Calculated properties

MgZn3Se4 [Amm2] | GGA-PBEsol | mean clamped-ion dielectric constant: 6.280 | mean long-wavelength refractive index: 2.506
CsInSe<sub>2</sub> [C2/c] | HSEsol | calculated bandgap energy: 2.84 eV [measured: CsInSe2 (phase not stated): band gap 2.81 eV]
MoAuLiO4 [I-4] | r²SCAN (remark: without LO-TO splitting) | ω<sub>max</sub>(Γ): 870 cm⁻¹
Rh<sub>2</sub>Co<sub>3</sub>Ni [C2/m], uniaxial [001] strain of +2%, laterally clamped | GGA-PBEsol | total magnetic moment per atom: 1.11 μB per atom
tin disulfide [I-42d] | GGA-PBEsol | calculated minimum vertical band gap: 1.724 eV [measured: SnS2 (P-3m1): smallest direct gap 2.88 eV (optical measurement)]
CsLiSnBr6 [P312] | PBEsol+D3(BJ) | volume per atom: 34.7 A^3/atom
Ti3SbGa2N2 [P3m1] | HSE | ΔE<sub>f</sub>: -0.84 eV/atom
W<sub>2</sub>TiMoTe<sub>8</sub> [P-6m2], [11-20] axis strained uniaxially by -1.5% | rVV10 | calculated bandgap energy: 0.00 eV